## PtSn$_{4}$ [Ccce], (001) slab, d$_{slab}$ = 12.8 Å
r2SCAN results
mean nearest-neighbour distance: 2.706 Å
extent of the slab's atomic coordinates along the surface normal: 11.64 Å
min. internuclear distance: 2.649 Å

## rutile-type silicon dioxide, (100) slab, d$_{slab}$ = 12.7 Å
GLLB-SC results
theoretical minimum direct band gap: 8.123 eV
lab value: bulk SiO2 (P42/mnm): optical gap 8.75 eV (single crystal, 290 K, optical absorption threshold)

## cubic indium zinc sulfide, neutral interstitial Li atom, 28-site supercell
PBE results
greatest distance moved by any host atom: 0.243 Å

## aluminium antimonide, (110) slab, d$_{slab}$ = 8.8 Å
LAK results
electron affinity χ: 3.91 eV
lab value: electron affinity 3.6 eV (single crystal, (110) face, 300 K)

## Mg5AlIn [C2/m]
PET-MAD-S 1.6 (machine-learned potential) results
bulk modulus B: 45 GPa

## CdZnS2 [R3m], (11-20) surface, 7.9 Å film
r2SCAN results
valence band maximum below the vacuum level: 6.29 eV

## ordered W$_{0.25}$Mo$_{0.75}$Se$_{2}$ [Pmm2], neutral Mo antisite on the Se site (site 1 of 4), supercell size: 24 atoms, reference: pure elements
r2SCAN results
remark: doubtful: it includes the strain energy of another functional's geometry
defect formation energy: 4.84 eV

## NiVTe4 [P21/m], (010) surface, 7.2 Å film
PBE results
remark: doubtful: it includes the strain energy of another functional's geometry
E$_{surf}$: 0.45 J m⁻²